When Pb2TiNbO6 (P4/mmm) (P = 15 GPa) is calculated with DFT (PBE), the density of states within about 0.2 eV of the Fermi energy is 0.242 states/eV per atom.
When Si2N2O (Cmc2_1) (biaxially strained by +2% in the (001) plane) is calculated with DFT (LDA), the V/N is 12 A^3/atom. In the lab, unstrained Si2N2O (Cmc21) shows a volume of 11.81 Å³/atom (diffraction).